formula & space group & system & method & remark & calculated minimum direct band gap [eV] & expt. \\
\hline
SbInSeTe$_{2}$ & - & free-standing 2D crystal & HSEsol & - & 1.131 & - \\
wurtzite lithium fluoride & - & +2% biaxial strain in the (11-20) plane & PBE & - & 7.706 & unstrained LiF (Fm-3m): band gap = 13.6 eV (direct, at zone centre) \\
La$_{2}$YLuO$_{6}$ & P3m1 & +0.5% uniaxial strain along [0001] & HSE06@PBE & - & 6.095 & - \\
Sn$_{3}$GeTe$_{4}$ & R3m & +2.4% biaxial strain in the (10-10) plane, other dimensions held & PBE0 & - & 1.010 & - \\
MgGa$_{2}$GeN$_{4}$ & I$\bar{4}$ & +0.75% biaxial strain in the (001) plane & HSE06@PBE & - & 3.213 & - \\
fresnoite (Ba$_{2}$TiSi$_{2}$O$_{8}$) & - & -2.25% biaxial strain in the (100) plane & LDA & - & 4.042 & - \\
Li$_{2}$TaNbO$_{6}$ & R$\bar{3}$ & - & HSE06@PBE & - & 4.942 & - \\
CsPbSnI$_{5}$ & Fmmm & - & PBE0@PBE & - & 3.329 & - \\
SnSi3 & P-4m2 & - & GW (G₀W₀@PBE) & - & 0.876 & - \\
K2PdO2 & Immm & - & PBEsol & - & 1.444 & - \\
InAlSe$_{3}$ & R$\bar{3}$ & - & PBEsol & doubtful: the gap is so narrow that the bands may be crossed or inverted & 0.350 & - \\
K$_{2}$PtC$_{2}$ & P$\bar{3}$m1 & - & PBEsol & - & 0.946 & - \\
MgZnSe$_{2}$ & R$\bar{3}$m & at 0.5 GPa & PBE & - & 0.629 & - \\
gallium nitride & - & - & B3LYP & - & 3.381 & band gap = 3.39 eV (bulk) \\
hexagonal gallium phosphide & - & +4.5% biaxial strain in the (11-20) plane & GW (G₀W₀@PBE) & - & 1.596 & GaP (P63mc): band gap = 2.19 eV (nanostructure, film, 10 K, photoluminescence excitation) \\
copper(I) oxide & Pn$\bar{3}$m & - & HSE06+D3(BJ) & - & 1.956 & band gap = 2.1 eV (direct) \\
Sc$_{2}$InN$_{3}$ & Immm & +6.75% shear strain between [100] and [010] & HSE06 & - & 2.798 & - \\
AlB5N6 & R32 & - & GFN1-xTB (tight binding) & - & 2.220 & - \\
SnSi$_{5}$C$_{6}$ & Cm & -3.6% biaxial strain in the (001) plane & HSE06 & - & 3.445 & - \\
Ga$_{3}$PAsSb & Imm2 & - & GLLB-SC & - & 0.750 & - \\
LaYSc2O6 & P4/mmm & - & r2SCAN & - & 3.041 & - \\
Ag$_{5}$PS$_{4}$Cl$_{2}$ & Amm2 & +1.6% biaxial strain in the (010) plane & LDA & - & 1.617 & - \\
boron nitride & P$\bar{6}$m2 & - & GW (G₀W₀@PBE) & - & 5.905 & BN (hexagonal (h-BN), P63/mmc): smallest direct gap = 6.4 eV (film, 300 K, photocurrent spectroscopy) \\
potassium disilicate & I4$_{1}$/a & +1% biaxial strain in the (110) plane & PBE+D3 & - & 4.590 & - \\
Si2CN4 & Aea2 & - & PBE0@PBE & - & 6.546 & - \\
W$_{4}$S$_{7}$Se & Pm & -1% uniaxial strain along [010] & PBE0@PBE & - & 2.533 & - \\
ε-indium monoselenide & P$\bar{6}$m2 & -1% biaxial strain in the (0001) plane & PBE+D3(BJ) & - & 0.502 & unstrained InSe (P-6m2): band gap = 1.31 eV (4 K, near-band-edge photoluminescence peak) \\
rutile TiO2 & P42/mnm & +0.5% biaxial strain in the (001) plane & PBE & - & 1.897 & unstrained TiO2 (rutile, P42/mnm): smallest direct gap = 3.2 eV \\
rutile cobalt fluoride & - & -3.6% biaxial strain in the (001) plane, other dimensions held & PBE & - & 0.580 & - \\
cesium strontium iodide & Cm & - & PBEsol & - & 3.876 & - \\
BaSrZr$_{2}$O$_{6}$ & Fm$\bar{3}$m & at 16 GPa & PBE & - & 3.428 & - \\
InGa3Al2As6 & P3m1 & +1% biaxial strain in the (11-20) plane, other dimensions held & HSE06@PBE & - & 0.886 & - \\